Task: estimate the r2SCAN result for W2S3Te (space group P3m1, trigonal) (remark: doubtful: it includes the strain energy of another functional's geometry).
Answer: formation energy -0.62 eV per atom

Task: estimate the PBE result for Sc7GaN8 (space group P-6m2) (remark: doubtful: it includes the strain energy of another functional's geometry).
Answer: formation energy -1.61 eV per atom

Q: What does LDA give for Li2BaMgP2O8 (space group P-3m1, trigonal) (remark: doubtful: it includes the strain energy of another functional's geometry)?
A: The formation energy is -2.83 eV per atom.

Task: estimate the PET-OMat-S+D3(BJ) (machine-learned potential) result for BiSbS3 (space group Cm, monoclinic).
Answer: formation energy -0.41 eV per atom

Q: What does MACE-MPA-0 (machine-learned potential) give for MgAu4Sn (space group F-43m, cubic)?
A: The formation energy is -0.15 eV per atom.

Q: What does PBEsol give for WMn3Zn4 (space group P4/mmm, tetragonal)?
A: The formation energy is 0.22 eV per atom.

Task: estimate the vdW-DF-cx result for Ba2SrTi3O9 (space group P4mm, tetragonal) (remark: doubtful: it includes the strain energy of another functional's geometry).
Answer: formation energy -3.50 eV per atom

Task: estimate the MACE-MPA-0 (machine-learned potential) result for Ru7Ir3 (space group P3m1, trigonal).
Answer: formation energy -0.02 eV per atom

Q: What does revPBE give for W2VN3 (space group Immm, orthorhombic) (remark: not the ground state; doubtful: it includes the strain energy of another functional's geometry)?
A: The formation energy is -0.23 eV per atom.

Task: estimate the PBE result for In3AlN3As (space group P3m1, trigonal) (remark: doubtful: it includes the strain energy of another functional's geometry).
Answer: formation energy -0.15 eV per atom

Task: estimate the PET-OMat-S (machine-learned potential) result for SnGeS2 (space group P1) (remark: doubtful: it includes the strain energy of another functional's geometry).
Answer: formation energy -0.35 eV per atom

Task: estimate the PET-OMat-S (machine-learned potential) result for Li4GeSiSe6 (space group Cm, monoclinic).
Answer: formation energy -0.84 eV per atom

Q: What does MACE-MPA-0+D3(BJ) (machine-learned potential) give for Pb2TiSnO6 (space group P4/mmm, tetragonal)?
A: The formation energy is -2.04 eV per atom.

Q: What does PET-OMAD-S (machine-learned potential) give for Al2H (space group R-3m, rhombohedral)?
A: The formation energy is 0.20 eV per atom.

Q: What does WC give for TaNbMn4 (space group F-43m, cubic) (remark: doubtful: it includes the strain energy of another functional's geometry)?
A: The formation energy is -0.22 eV per atom.

Q: What does LDA give for δ-tantalum(III) nitride?
A: The formation energy is -1.30 eV per atom.
As measured, TaN (phase not stated) has a formation enthalpy of -58.2 kcal/mol (298 K).

Task: estimate the SevenNet-0 (machine-learned potential) result for SrSeO4 (space group F-43m).
Answer: formation energy -1.37 eV per atom
Measurements on SrSeO4 (P21/c) find a formation enthalpy of -1143 kJ/mol (298 K).

Q: What does PET-OMat-S (machine-learned potential) give for In4N3Sb (space group P3m1, trigonal)?
A: The formation energy is 0.12 eV per atom.

Task: estimate the optB88-vdW result for PtIn2 (space group Fm-3m).
Answer: formation energy -0.46 eV per atom

Q: What does r2SCAN give for Pb2ZrSnO6 (space group Cm, monoclinic) (remark: doubtful: it includes the strain energy of another functional's geometry)?
A: The formation energy is -2.24 eV per atom.

Q: What does PBE give for Mo3Fe3C (space group Fd-3m, cubic)?
A: The formation energy is -0.06 eV per atom.

Q: What does PBE give for alpha-caesium lead triiodide (space group Pm-3m, cubic) (remark: doubtful: it includes the strain energy of another functional's geometry)?
A: The formation energy is -1.13 eV per atom.
When CsPbI3 (Pnma) is measured, the formation enthalpy is -538.9 kJ/mol (solution calorimetry in DMSO).

Q: What does LAK give for H2PbFe2As2O10 (space group C2/m, monoclinic) (remark: doubtful: it includes the strain energy of another functional's geometry)?
A: The formation energy is -1.55 eV per atom.

Q: What does r2SCAN+rVV10 give for SnGe3Se4 (space group C2/m, monoclinic) (remark: doubtful: it includes the strain energy of another functional's geometry)?
A: The formation energy is -0.22 eV per atom.